hexagonal SiO₂ (silica) [P6₃22] | SCAN+rVV10 | average volume per atom 15.5 A^3/atom; vs observed: SiO2 (P3121): volume = 12.58 Å³/atom (diffraction)
Sc2Ni4BCSi2 [Amm2] | HSE06 | formation energy per atom -0.52 eV per atom
Cs2H2FCl3 [Fmm2], +2.4% uniaxial strain along [100] | PBEsol (remark: without LO-TO splitting) | highest phonon wavenumber at q = 0 (without LO–TO splitting) 2609 cm⁻¹
monoclinic P₄W [C2/c] | PET-MAD-S 1.6 (machine-learned potential) | average volume per atom 16.3 A^3/atom
Ta5Nb3Pt2 [Amm2] | r2SCAN+D3(BJ)+SOC | average volume per atom 17.1 A^3/atom
SrGa4S7 [C2/c] | PBEsol | formation energy per atom -0.95 eV per atom
orthorhombic RuSi₂Zr₂ [Immm], uniaxially strained by +0.5% along [001] | HSE06 | D(E) averaged from about 0.2 eV below to about 0.2 eV above E_F 0.426 states/eV per atom | total energy per atom referenced to zero strain 0.366 meV per atom | uniaxial normal stress (compression negative) 1.478 GPa
tetragonal Al₃BiP₂ [P-4m2] | PBEsol (remark: without LO-TO splitting) | highest phonon wavenumber at q = 0 (without LO–TO splitting) 415 cm⁻¹
orthorhombic B₂CrMo [Amm2] | PBEsol | average volume per atom 9.2 A^3/atom
Zn4Al [Cmmm] | HSE06 (remark: without LO-TO splitting) | highest phonon wavenumber at q = 0 (without LO–TO splitting) 289 cm⁻¹
trigonal K₂NaO₉Ta₃ [P-3m1] | MACE-MPA-0+D3(BJ) (machine-learned potential) | average volume per atom 12.7 A^3/atom
BaGaBi [P3m1] | LDA | formation energy per atom -0.66 eV per atom